Simulation summary

Hf2SSe3, two-dimensional crystal, biaxially strained in plane by +3% by SCAN => electron affinity 4.96 eV
Ca3Cu8 (Im-3m) by MACE-MPA-0 (machine-learned potential) => energy of formation -0.12 eV per atom
VAu4 (I4/m), (110) biaxial strain, ε = -1.2% by PBEsol => net moment 0.38 μB per atom [measured: unstrained VAu4 (I4/m): saturation moment per atom = 0.2013 μB (pulsed-field magnetization)]
Sr3Mo2O9 (R-3c) by LDA => lattice constant a 9.570 Å, lattice constant c 13.19 Å, density 5.701 g/cm³, mean distance to the nearest neighbour 2.029 Å, shortest distance from Mo to its first shell of neighbours 1.791 Å, longest distance from Mo to its first shell of neighbours 1.791 Å
PbZnSeTe (P3m1) by PBE => energy of formation -0.41 eV per atom
Cs6OBr4 (R-3c) by SCAN => theoretical smallest direct gap 2.242 eV
BaSrHf2O6 (P4/mmm), (001) biaxial strain, ε = +1% by PBE => volume 14.9 Å³ per atom
rock salt HgTe (Fm-3m), initial structure: rock salt by MACE-MPA-0 (machine-learned potential) => bulk modulus 45 GPa [measured: HgTe (F-43m): bulk modulus = 42.3 GPa]
monoclinic Li2ZrO3 (C2/c) by HSE06@PBE => theoretical smallest direct gap 5.844 eV [measured: smallest direct gap = 5.5 eV (powder, UV-vis diffuse reflectance)]
FePtNi2 (Fm-3m) by r2SCAN+rVV10 (remark: doubtful: a missing or small moment may come from starting with too little spin, or none) => energy of formation 0.38 eV per atom
TmNi2Si2 (I4/mmm) by PBE => density 7.584 g/cm³, mean distance to the nearest neighbour 2.452 Å, lattice constant a 3.952 Å, lattice constant c 9.604 Å, mean distance from the Ni site to its 4 nearest neighbours 2.303 Å
Cd5HgS2Se4 (P3m1), +2.4% biaxial strain in the (0001) plane by Stillinger-Weber (force field) => volume 27.6 Å³ per atom
wurtzstannite Ag2ZnSnS4 by PBEsol => energy of formation -0.40 eV per atom
InGa5P5As (P3m1), +1% uniaxial strain along [0001] by PBE => lattice constant a 3.967 Å, lattice constant c 19.70 Å, density 4.288 g/cm³, mean distance to the nearest neighbour 2.414 Å, shortest distance from Ga to its first shell of neighbours 2.382 Å, longest distance from Ga to its first shell of neighbours 2.496 Å
Sn3SiO8 (R-3), (10-10) biaxial strain, ε = -1.5% by rigid-ion Morse (force field) => volume 10.1 Å³ per atom
Ti3HfCN3 (R3m) by LAK => density of states within about 0.2 eV of the Fermi level 0.347 states/eV per atom
PbTiO3 (Amm2) by PBE => density 7.706 g/cm³, mean distance to the nearest neighbour 1.981 Å, lattice constant a 3.907 Å, lattice constant b 5.699 Å, lattice constant c 5.867 Å, mean distance from the Ti site to its 6 nearest neighbours 2.033 Å [measured: PbTiO3 (P4mm): density = 7.9 g/cm³ (single crystal)]
Ge2Bi2STe4 (Cm) by PBE => volume 32.3 Å³ per atom
Ru2PtNiSi4 (Pm) by PBE => energy of formation -0.60 eV per atom
C, two-dimensional crystal, uniaxial strain of -0.5% in the sheet plane, transverse to the shortest primitive vector by rSCAN => theoretical band gap 0.00 eV
Li2LaIn (Fm-3m) by PBE => volume 23.0 Å³ per atom
Cd3Zn3Se2Te4 (P3m1) by Stillinger-Weber (force field) => bulk modulus 50 GPa
GeSnO4 (C2) by GW (G0W0 from PBE) => theoretical band gap 4.54 eV
Sr2HfTiO6 (Pmm2) by PBEsol => mean electron mass 1.50 electron masses
CoPtIr2Si4 (Pm) by TPSS => volume 13.8 Å³ per atom
GeV2Te4 (I-4m2) by PBEsol => energy of formation -0.04 eV per atom
Co2NiPtGe2Si2 (Pmm2) by PBEsol (remark: doubtful) => density of states within about 0.4 eV of the Fermi level 0.485 states/eV per atom, spin polarisation near the Fermi level -20.57 %
InSc2AlN4 (P-4m2), biaxially strained by +1.5% in the (001) plane, cell otherwise fixed by PBEsol => theoretical band gap 1.65 eV
Pb5S2Se2Te (I-4m2), P = 0.5 GPa by PBE => volume 35.7 Å³ per atom
Al2AsSb (R3m) by PBE0 => theoretical band gap 1.75 eV
TaWNbAsP2 (Cm) by LDA => energy of formation -0.75 eV per atom
Ti2CoAl (P4/mmm) by EAM (force field) (remark: doubtful: it relaxed to a cell whose proportions differ from the given one's by over 8%; without LO-TO splitting) => top optical phonon 327 cm⁻¹